Within r2SCAN+rVV10, Pd15MoLa16Sb32 (I-42m, #121) is found to have a density ρ of 7.91 g/cm³, an energy above the convex hull of competing phases of 17 meV/atom, an atomization energy per atom of 4.56 eV atom⁻¹ and a Fermi-level density of states of 0.57 per eV per atom.
Within DFT-r2SCAN, La4B6O15 (C2/c, #15) is found to have an elongation of the Wulff shape of 1.398, a Wulff shape flatness of 1.3, an area fraction of the dominant facet family in the Wulff shape of 36 %, a mean specific surface energy of the Wulff polyhedron of 0.83 J m⁻², a nanoparticle formation energy (size 5 nm) of -3.099 eV atom⁻¹ and a degree of sphericity of the equilibrium crystal habit of 0.86.
Pt7TiCa2As3 (I-4m2, #119) was studied in DFT-r2SCAN, where its bulk elastic modulus equals 146 GPa.
TaZrN (P4/nmm, #129) (compare: mixture) was studied in LDA against the same mixture relaxed again, where its LDA decomposition energy (compound minus competing-phase mixture) equals 28 meV/atom.
BiNbO4 (Pbcn) was studied in r2SCAN+rVV10, where its density ρ equals 7.22 g/cm³ and its atomization energy per atom equals 5.78 eV atom⁻¹. Experiment gives BiNbO4 (phase not stated) a density of 7.297 g/cm³ (from XRD lattice parameters).
VGa15Bi8P8 (C2) was studied in r2SCAN+rVV10, where its density ρ equals 6.25 g/cm³, its energy above the convex hull of competing phases equals 119 meV/atom and its atomization energy per atom equals 3.27 eV atom⁻¹.
Br on Se's site in MgIn2Se4 (R-3m) was studied in a hydrogen-like model (on r2SCAN+rVV10's band mass) (remark: a hydrogen-like estimate), where its HSE06 ionization energy of the deepest defect level, measured from the nearer band edge equals 0.02 eV and its Br donor level below the conduction band minimum (HSE06) equals 0.02 eV.
Within r2SCAN+D4, Y3N2 (R-3m, #166) is found to have an elastic shear modulus of 50 GPa and an elastic modulus (E) of 128 GPa.
alpha-quartz GeO2 (P3121) (no spin) was studied in r2SCAN+rVV10, where its density ρ equals 4.39 g/cm³ and its atomization energy per atom equals 5.05 eV atom⁻¹. When GeO2 (hexagonal, P3121) is measured, the cohesive energy is 4.9094 eV per atom (0 K). When GeO2 (α-quartz type, P3121) is measured, the density is 4.228 g/cm³ (298 K).
Within r2SCAN+rVV10, eta-Fe5Si3 is found to have an average volume per atom of 11.3 Å³/atom. As measured, Fe5Si3 (P63/mcm) has a volume of 11.58 Å³/atom (diffraction).
Within DFT-r2SCAN, Sc4SeS4 (I4/m) (wavelength: 633, thickness: 10) is found to have a lowest plasma energy ħω_p over all polarisations of 2.89 eV, a middle principal plasma frequency normalised by the highest of 0.62, an energy width ΔE of the transparent range above the lowest plasmon resonance of 0.08 eV, an optical reflectivity at a wavelength of 633 nm of 7 %, a −Re(ε)/Im(ε) at a wavelength of 633 nm of 0.00 and a CIE 1976 lightness (L*) of 43.
Within DFT-r2SCAN, Ni3Ca2Ge2 (Pmma, #51) is found to have an elastic shear modulus of 43 GPa and an elastic modulus (E) of 110 GPa.
PtNb2Zr2 (I4/mmm, #139) was studied in r2SCAN+rVV10, where its density ρ equals 9.93 g/cm³, its energy above the convex hull of competing phases equals 11 meV/atom, its atomization energy per atom equals 6.80 eV atom⁻¹ and its Fermi-level density of states equals 0.88 per eV per atom.
Within DFT-HSE06, CsK2HoP2O8 (P-3m1, #164) (remark: 4f levels left out) is found to have a computed smallest direct gap of 7.08 eV.
Sn7Be16MoGe8As32 (P-4, #81) was studied in DFT-r2SCAN (remark: the magnetic order is undecided), where its magnetic moment per atom equals 0.03 Bohr magnetons per atom.
Ti2ScN2 (001) (Immm, #71) was studied in DFT-r2SCAN, where its surface energy σ equals 2.06 J m⁻².